| formula | symmetry | system | experiment | method | remark | formation energy per atom [eV/atom] |
|---|---|---|---|---|---|---|
| ordered HgS0.6Se0.4 | Cm | - | - | r2SCAN+rVV10 | doubtful: it includes the strain energy of another functional's geometry | -0.2 |
| Cd6Se5Te | Cm | - | - | PET-MAD-S 1.6 (machine-learned potential) | - | -0.7 |
| Ca2AsCl | P3m1 | - | - | DFT-PBEsol | - | -1.6 |
| Ta2Nb2CN3 | C2/m | - | - | MACE-MPA-0 (machine-learned potential) | - | -0.9 |
| LiAc4HgGe2 | R-3m | - | - | SCAN | doubtful: it includes the strain energy of another functional's geometry | -0.5 |
| Ta6WC7 | C2/m | - | - | DFT-r2SCAN | - | -0.6 |
| WReS4 | - | sheet | - | DFT-r2SCAN | - | -0.6 |
| CdTiO3 | R3c | - | CdTiO3 (R-3): formation enthalpy = -1231 kJ/mol (298 K, Barin's thermochemical tables) | DFT-PBE | doubtful: it includes the strain energy of another functional's geometry | -2.2 |
| PbGeSi10 | Cm | - | - | DFT-r2SCAN | doubtful: it includes the strain energy of another functional's geometry | 0.1 |
| K5NaSe3 | P-62m | - | - | PBE+D3 | - | -1.0 |
| ZrSnS4 | P2/m | - | - | r2SCAN+rVV10 | doubtful: it includes the strain energy of another functional's geometry | -1.2 |
| MoNb2CN2 | P3m1 | - | - | DFT-r2SCAN | - | -0.7 |